Simulation summary

| formula | symmetry | system | functional | remark | result | observed |
|---|---|---|---|---|---|---|
| monoclinic NbAlO4 | - | - | r2SCAN | - | a 12.13 Å; b-axis lattice constant 3.764 Å; length of lattice vector c 6.481 Å; theoretical density 4.334 g/cm3; average nearest-neighbor distance 1.858 Å; β (conventional cell) 107.8 deg | a = 12.156, b = 3.735, c = 6.489 Å (X-ray powder diffraction, on the paper's own axes) |
| Si5C | I-4m2 | P = 10 GPa | r2SCAN | - | a 3.487 Å; length of lattice vector c 15.09 Å; theoretical density 2.760 g/cm3; average nearest-neighbor distance 2.111 Å; minimum distance from Si to its nearest neighbors 1.989 Å; distance from Si to its farthest first-shell neighbor 2.248 Å | - |
| Co2Lu | I4_1/amd | - | PBEsol | doubtful | a 4.916 Å; length of lattice vector c 6.942 Å; theoretical density 11.59 g/cm3; average nearest-neighbor distance 2.597 Å | - |
| CdSr2I6 | P-31m | P = 1.5 GPa | HSE06+D3 | - | a 7.810 Å; length of lattice vector c 6.765 Å; theoretical density 4.875 g/cm3; average nearest-neighbor distance 3.059 Å | - |
| SnZnCu2S2Se2 | Fmm2 | - | r2SCAN | - | a 7.794 Å; b-axis lattice constant 7.878 Å; length of lattice vector c 11.15 Å; theoretical density 5.173 g/cm3; average nearest-neighbor distance 2.352 Å; average distance between Se and its 4 nearest neighbours 2.466 Å | - |
| Rb2HOBr | P2_1/m | +1% axial strain in the [001] direction | r2SCAN | - | a 6.959 Å; b-axis lattice constant 4.453 Å; length of lattice vector c 9.016 Å; theoretical density 3.357 g/cm3; average nearest-neighbor distance 2.141 Å; minimum distance from Br to its nearest neighbors 3.174 Å | Rb2HOBr (P21/m): a = 6.918, b = 4.483, c = 8.85 Å (single crystal, single-crystal X-ray diffraction, on the paper's own axes) |
| Y2La2O4TeSe | Amm2 | - | r2SCAN | - | a 5.622 Å; b-axis lattice constant 5.622 Å; length of lattice vector c 12.68 Å; theoretical density 6.018 g/cm3; average nearest-neighbor distance 2.505 Å; minimum distance from Y to its nearest neighbors 2.244 Å | - |
| GaSnCsF6 | P1 | - | PBEsol | - | a 5.661 Å; b-axis lattice constant 5.683 Å; length of lattice vector c 5.812 Å; theoretical density 4.384 g/cm3; distance from F to its farthest first-shell neighbor 2.207 Å | - |
| AlGaN2 | R3m | -1% axial strain in the [11-20] direction | r2SCAN | - | a 3.138 Å; length of lattice vector c 15.39 Å; theoretical density 4.767 g/cm3; average nearest-neighbor distance 1.899 Å; minimum distance from N to its nearest neighbors 1.882 Å; distance from N to its farthest first-shell neighbor 1.960 Å | - |
| Rh3Ir5 | P4/mmm | - | r2SCAN | - | a 2.704 Å; length of lattice vector c 15.34 Å; theoretical density 18.80 g/cm3; average nearest-neighbor distance 2.693 Å | - |
| Nb4Ni | Fmmm | - | r2SCAN | - | a 3.422 Å; b-axis lattice constant 4.311 Å; length of lattice vector c 22.32 Å; theoretical density 8.680 g/cm3; average nearest-neighbor distance 2.652 Å; minimum distance from Ni to its nearest neighbors 2.585 Å | - |
| ZnMgO2 | R3m | - | r2SCAN | - | a 3.229 Å; length of lattice vector c 15.72 Å; theoretical density 4.271 g/cm3; average nearest-neighbor distance 1.967 Å; minimum distance from Zn to its nearest neighbors 1.974 Å; distance from Zn to its farthest first-shell neighbor 1.986 Å | - |
| wurtzite GaSb | P6_3mc | - | r2SCAN | - | a 4.321 Å; length of lattice vector c 7.130 Å; theoretical density 5.517 g/cm3; average nearest-neighbor distance 2.652 Å; average distance between Sb and its 4 nearest neighbours 2.655 Å | GaSb (cubic, F-43m): density 5.61 g/cm³ |
| MnTe | Cmc2_1 | +2.4% axial strain in the [100] direction | PBEsol | - | a 4.485 Å; b-axis lattice constant 7.288 Å; length of lattice vector c 7.129 Å; theoretical density 5.204 g/cm3; average nearest-neighbor distance 2.658 Å; minimum distance from Te to its nearest neighbors 2.658 Å | unstrained MnTe (hexagonal, P63/mmc): density 6 g/cm³ (298 K) |
| Co3Si | P63/mmc | -1.2% uniaxial strain along [0001] | r2SCAN | - | a 4.906 Å; length of lattice vector c 3.862 Å; theoretical density 8.452 g/cm3; average nearest-neighbor distance 2.395 Å; minimum distance from Co to its nearest neighbors 2.394 Å; distance from Co to its farthest first-shell neighbor 2.454 Å | unstrained Co3Si (P63/mmc): a = 4.98, c = 4.07 Å (powder) |
| SeF4 | P21 | - | rVV10 | doubtful | a 5.294 Å; length of lattice vector c 5.612 Å | - |